Crystal & Symmetry & Case & Method & Remark & Volume [Å³ per atom] & expt. \\
\hline
ordered Cd0.75Hg0.25SbAs & R3m, No. 160 & (0001)-plane biaxial strain: +1.5% & DFT-r2SCAN & - & 26 & - \\
ordered Rb0.5Na0.5Mg0.25Zn0.75As & Fmm2, No. 42 & - & BLYP & - & 28 & - \\
AuSrBa2 & Amm2, No. 38 & - & DFT-r2SCAN & - & 48 & - \\
PtAl & P4/nmm & - & DFT-r2SCAN & - & 15 & - \\
Ru2PbO6 & P-31m, No. 162 & - & DFT-r2SCAN & - & 13 & - \\
PtAgAs & F-43m, No. 216 & - & PET-OMat-S (machine-learned potential) & - & 20 & - \\
WMo2Cr & F-43m & - & DFT-r2SCAN & - & 15 & - \\
IrTi3 & Fm-3m, No. 225 & - & MACE-MPA-0 (machine-learned potential) & - & 15 & IrTi3 (Pm-3n): volume = 15.64 Å³/atom (diffraction) \\
L12 Ir3Hf & - & - & DFT-PBEsol & - & 15 & volume = 15.23 Å³/atom (diffraction) \\
TlCaSbI4Br2 & C2, No. 5 & - & DFT-r2SCAN & - & 43 & - \\
MgCsRbBr4 & I4mm, No. 107 & - & DFT-PBEsol & - & 35 & - \\
BiLiK2 & Cmcm, No. 63 & - & SCAN & - & 37 & - \\
AlTiC2 & P-6m2, No. 187 & - & LAK & - & 12 & - \\
BiVZr & I4/mmm, No. 139 & - & SevenNet-l3i5 (machine-learned potential) & - & 22 & - \\
TiSn2Te6 & C2/m, No. 12 & - & r2SCAN+rVV10 & - & 31 & - \\
ScLi2O6Cl & R-3, No. 148 & - & MACE-MPA-0 (machine-learned potential) & - & 10 & - \\
VSeBr & P21/m, No. 11 & under 2 GPa pressure & PET-OMat-S+D3(BJ) (machine-learned potential) & doubtful: it relaxed to a cell whose proportions differ from the given one's by over 8% & 20 & - \\
ordered Hf0.5Ti0.5SeTe & P-3m1, No. 164 & uniaxially strained by +1% along [11-20] & BEEF-vdW & - & 27 & - \\
rhombohedral graphite (C) & - & - & r2SCAN+rVV10 & - & 9 & volume = 8.74 Å³/atom (diffraction) \\
Rh3Mg3Ge & R-3m, No. 166 & - & DFT-PBEsol & - & 16 & - \\
CuPt-ordered Ga0.5Al0.5As & R3m, No. 160 & - & WC & - & 23 & - \\
Ti2HfZn3 & P4/mmm & - & DFT-PBEsol & - & 16 & - \\
Cu3Ta & P63/mmc, No. 194 & - & DFT-r2SCAN & - & 13 & - \\
delta′-NbN & P63/mmc, No. 194 & - & SevenNet-l3i5 (machine-learned potential) & - & 11 & volume = 10.55 Å³/atom (diffraction) \\
ZnAu2LaGe2 & P-3m1, No. 164 & - & DFT-HSE06 & - & 20 & - \\
Al2Au4TiSc & P4/mmm, No. 123 & - & DFT-PBEsol & - & 17 & - \\
PtMgSrGe2 & I-4m2, No. 119 & (001)-plane biaxial strain: +1.5% & BEEF-vdW & - & 22 & - \\
Pb2In2O5 & P4/mmm & - & DFT-HSE06 & - & 16 & - \\
Sc4GaN5 & Immm & - & DFT-PBEsol & - & 11 & - \\
TlK2CsCl4 & P2/m, No. 10 & (001)-plane biaxial strain: +2.4% & DFT-r2SCAN & - & 35 & - \\
Sb4TeSe5 & Cm & - & rVV10 & - & 29 & - \\
2H-WSe2 & - & - & SevenNet-l3i5+D3(BJ) (machine-learned potential) & - & 20 & volume = 20.26 Å³/atom (diffraction) \\